[HSE06] AlCuBr₄ (space group P4̄2c): theoretical E_gap = 3.99 eV [lab value: optical gap = 4.39 eV (powder, diffuse reflectance onset)]
[r2SCAN] Zn₂Hf₂GeSi (space group Pmn2₁): theoretical E_gap = 0.00 eV
[HSE06] ZnCu₂SiSe₄ (space group Pna2₁): theoretical E_gap = 2.01 eV [lab value: ZnCu2SiSe4 (Pmn21): band gap = 2.35 eV (roughly, a direct gap, at room temperature, by electrolyte electroreflectance, on a single crystal)]
[GW (G0W0 from r2SCAN)] Ti₂CaO₅ (space group P1), start: r²SCAN: theoretical E_gap = 3.62 eV
[an optimally tuned hybrid with spin-orbit coupling] CaSrBaH₄Cl₂ (space group P4/nmm): theoretical E_gap = 3.78 eV
[HSE06] ZnCu₃LiSi₂S₇ (space group Cc): theoretical E_gap = 3.06 eV
[HSE06] AcBa₄AsS₄ (space group I4/m): theoretical E_gap = 1.41 eV
[HSE06] Na6Mg3Ge4Se12 (space group P2): theoretical E_gap = 2.93 eV
[G0W0 with spin-orbit coupling] InAg₂BSe₄ (space group I4̄): theoretical E_gap = 1.55 eV
[r2SCAN] CaAl12O19 (space group P63/mmc): theoretical E_gap = 5.42 eV
[r2SCANh] Cu15BeB16PSe31 (space group P1): theoretical E_gap = 1.89 eV
[HSE06] fresnoite-type V₃Rb₂O₈: theoretical E_gap = 2.94 eV
[HSE06] Na₈GdGa₄AlGe₆O₂₄B₂H₈ (space group P4̄): theoretical E_gap = 5.52 eV
[HSE06] Al₃LiNaSbTe₄ (space group Imm2): theoretical E_gap = 1.85 eV
[HSE06] AlRuFeTa (space group F4̄3m): theoretical E_gap = 1.18 eV
[r2SCAN] Na6Zn3(AsO4)4 (space group I-43d): theoretical E_gap = 3.68 eV